First-principles data

crystal; space group; system; method; remark; formation energy [eV per atom]; expt.
Sb2InP3; P-6m2; -; WC; -; 0.23; -
C14 NbMn2; -; -; DFT (r2SCAN); doubtful: it includes the strain energy of another functional's geometry; 0.16; formation enthalpy = -45.2 kJ/mol (at 298 K, by drop calorimetry)
CsBaClBr2; P4/mmm; -; DFT (LDA); -; -2.41; -
PtNiGeSi; Pmn21; -; DFT (r2SCAN); doubtful: it includes the strain energy of another functional's geometry; -0.47; -
HfTiTaN3; P-3m1; P-3m1-ordered, unlike-pair fraction 33%; MACE-MPA-0 (machine-learned potential); -; -1.52; -
IrCo2NiAl4; Pmm2; -; DFT (r2SCAN); doubtful: it includes the strain energy of another functional's geometry; -0.72; -
NbP2; P6/mmm; -; DFT-PBEsol; -; -0.02; -
InAl3O6; Cm; -; DFT-PBEsol; -; -2.51; -
CrGe2Se3; Immm; -; DFT (r2SCAN); doubtful: it includes the strain energy of another functional's geometry; -0.29; -
InGaAlAs3; P3m1; -; DFT-PBEsol; -; -0.29; -
Ge2ScGaTe5; P3m1; -; DFT-PBE; doubtful: it includes the strain energy of another functional's geometry; -0.41; -
HgCdSeTe; R3m; -; PET-MAD-S 1.6 (machine-learned potential); -; -0.45; -